Computed values

Formula; Space group; System; Method; Remark; Volume [Å³/atom]; experimental value
α-PbO2-type GeO2; Pbcn; -3% biaxial strain in the (010) plane; HSE06; -; 8.8; unstrained GeO2 (P42/mnm): volume 9.26 Å³/atom (diffraction)
α-Al₄SiC₄; -; (0001) biaxial strain, ε = -1%; PET-OMAD-S+D3(BJ) (machine-learned potential); -; 10.8; unstrained Al4SiC4 (P63mc): volume 11.20 Å³/atom (298 K, diffraction)
CuNa₂F₄; #14; (010) biaxial strain, ε = +1.2%; PBEsol; -; 12.4; unstrained CuNa2F4 (P21/c): volume 12.26 Å³/atom (diffraction)
Cu₂CaO₂; #141; -; PBEsol; -; 12.9; -
V5WFe4; P4/mmm; -; r2SCAN; doubtful; 13.1; -
Hf3ZrSb2As2; P-3m1; -; r2SCAN; -; 21.8; -
AlGa₂As₃; #119; (001) biaxial strain, ε = -2.4%; MS2; -; 22.1; -
ZrTlAg₃S₄; #215; -; BEEF-vdW; -; 29.0; -